* hexagonal MoTaS4 [P-6m2, #187], -1.2% biaxial strain parallel to (0001): PBE+D3(BJ) N(E) within ~0.2 eV of E_F 0.387 states/eV per atom, strain energy per atom 4.811 meV/atom, average in-plane stress (tensile positive) -3.386 GPa
* ScYO3 [P63/mmc]: GGA-PBE (remark: doubtful) hole effective mass (harmonic mean over directions) 2.198 m₀
* zinc blende hafnium(IV) carbide: HSE03 (remark: doubtful: the step to a band edge, which was taken from another method's bands, may not hold here) calculated smallest direct gap 0.778 eV
* rhombohedral bismuthyl fluoride [R-3m, #166], -2.4% biaxial strain parallel to (0001): DFT-LDA calculated bandgap 2.82 eV [measured: unstrained BiOF (P4/nmm): band gap = 3.4 eV]
* NiAgRu2 [P4mm]: SevenNet-0 (machine-learned potential) elastic stiffness coefficient c44 71.10 GPa, Poisson's ratio ν_H in the Hill approximation 0.399, aggregate compressional wave velocity V_P 4.748 km/s, isotropic aggregate V_S 1.946 km/s, Debye temperature from elastic constants 271.2 K
* orthorhombic strontium tin oxide [Imma, #74], at p = 7.5 GPa: GGA-PBE ΔH relative to Pm-3m -47.79 meV/atom
* WMo3S8, sheet, +3% uniaxial strain along a shortest lattice vector: GGA-PBEsol average electron effective mass 0.40 m₀
* monoclinic BiCs2SbTe4 [C2/m, #12]: PBE0 calculated smallest direct gap 2.456 eV
* rhombohedral HfZrCN [R3m, #160]: RPBE (remark: doubtful: it includes the strain energy of another functional's geometry) ΔE_f -1.40 eV/atom
* monoclinic Re2NbHf [C2/m, #12]: DFT-LDA (remark: doubtful: it includes the strain energy of another functional's geometry) ΔE_f -0.11 eV/atom
* trigonal Hg6S3SeTe2 [P3m1, #156]: Stillinger-Weber (force field) compression modulus 53 GPa
* trigonal TiZrHfN3 [P3m1, #156], +1% biaxial (0001) strain at constant perpendicular cell length: GGA-PBEsol mean nearest-neighbor separation 2.205 angstrom, minimum first-shell distance around Hf 2.224 angstrom, maximum distance from Hf to its first-shell neighbors 2.234 angstrom
* rock salt potassium iodide, at p = 3 GPa: DFT-LDA average electron effective mass 0.29 m₀ [measured: KI (NaCl structure, Fm-3m) at ambient pressure: electron mass = 0.398 m_e (band mass, not polaron mass)]
* CoNiSSe [P-6m2]: MACE-MPA-0 (machine-learned potential) volume per atom 14.1 Å3/atom
* hexagonal boron nitride [P-6m2, #187], at p = 2 GPa: GW (G0W0 from PBE) calculated bandgap 5.91 eV [measured: BN (P-6m2) at ambient pressure: optical gap = 6.04 eV (deep-UV cryogenic micro-photoluminescence of the exciton)]
* orthorhombic HgPbO2 [Pmma, #51]: PBE+D3 N(E) within ~0.2 eV of E_F 0.202 states/eV per atom
* SiC [P-6m2]: GGA-PBEsol volume per atom 9.1 Å3/atom [measured: SiC (24-layer polytype, R3m): volume = 10.37 Å³/atom (diffraction)]
* trigonal GaInPSb [P3m1, #156], -1.6% biaxial strain parallel to (0001): PET-OMAD-S (machine-learned potential) volume per atom 26.3 Å3/atom
* trigonal WNbTaC3 [P3m1, #156]: r2SCAN meta-GGA lattice constant a 3.139 angstrom, lattice parameter c 7.679 angstrom, mass per unit volume 12.51 g cm⁻³, mean nearest-neighbor separation 2.207 angstrom, minimum first-shell distance around W 2.184 angstrom, maximum distance from W to its first-shell neighbors 2.204 angstrom
* MoW2S6, two-dimensional structure, +1% in-plane biaxial strain: GFN1-xTB (tight binding) average electron effective mass 0.45 m₀
* monoclinic HfSi7C8 [Pm, #6]: PET-OMAD-S (machine-learned potential) VRH shear modulus G 118.8 GPa, Young's modulus (Voigt–Reuss–Hill average) 297.2 GPa, Poisson's ratio ν_H in the Hill approximation 0.250, aggregate compressional wave velocity V_P 8.965 km/s, isotropic aggregate V_S 5.173 km/s, Debye temperature from elastic constants 768.6 K
* hexagonal SiGe [P-6m2, #187]: GGA-PBE lattice constant a 3.943 angstrom, lattice parameter c 19.56 angstrom, mass per unit volume 3.811 g cm⁻³, mean nearest-neighbor separation 2.411 angstrom, d_min(Si–any atom) 2.383 angstrom
* Pb5CdTe6 [C2/m]: DFT-LDA (remark: doubtful: it includes the strain energy of another functional's geometry) ΔE_f -0.32 eV/atom
* fluorite-type strontium dichloride [Fm-3m, #225], +1% biaxial strain parallel to (001): GGA-PBE average electron effective mass 0.39 m₀